Q: What does HSE give for hexagonal scandium monosulfide (space group P63/mmc) (remark: doubtful: it includes the strain energy of another functional's geometry)?
A: The heat of formation is -2.00 eV/atom.
In the lab, ScS (Fm-3m) shows a formation enthalpy of -2.14 eV/atom (powder, 298 K, mass-loss Knudsen effusion).

Q: What does LAK give for Mn2Ir2Ni5 (space group C2/m) (remark: doubtful: it includes the strain energy of another functional's geometry)?
A: The heat of formation is -0.13 eV/atom.

Task: estimate the r²SCAN result for tetragonal Hf3Ti4N7 (space group I4mm).
Answer: heat of formation -1.89 eV/atom

Q: What does GGA-PBEsol give for CoPtNi3 (space group I4mm)?
A: The heat of formation is 0.01 eV/atom.